[r²SCAN+rVV10] rhombohedral CaPbCl6 (R-3): formation energy per atom = -1.58 eV atom⁻¹
[r²SCAN+rVV10] ZnTiSb2O6 (R3): calculated density = 5.00 g/cm^3, decomposition energy (negative if stable) = 57 meV per atom, cohesive energy per atom = 4.92 eV atom⁻¹
[HSE06+D3] rhombohedral CdCl2 (R-3m): calculated min. direct gap = 5.12 eV, calculated density = 4.16 g/cm^3; vs expt.: band gap 6.4 eV (single crystal, near-normal-incidence reflectance), density 4.05 g/cm³ (hexagonal)
[PET-MAD, on a structure that it relaxed and DFT didn't] HfNiP (Pnma), (012) surface: ΔE_ads of N* (MLFF energy, MLFF-optimised geometry) = -1.98 eV
[rev-vdW-DF2] La2TeI2 (R-3m): formation energy per atom = -1.52 eV atom⁻¹
[PBE spin-spin tensor] NV⁻ in diamond with cap Si and side Si at (+2, −2, −1.5)% strain: zero-field splitting D = 2904 MHz, rhombic zero-field splitting parameter E = 160 MHz
[r²SCAN+rVV10] monoclinic Tl2MgO2Cl4 (C2/m): formation energy per atom = -1.37 eV atom⁻¹
[HSE (33% exact exchange) defect energies in mass action] crystal of GaSb grown at anion share 0.4 and a temperature of 450 °C, with zinc doping of 10^19.05 per cm³: log10 p (cm^-3) = 19.05, thermodynamic supersaturation = -0.435 eV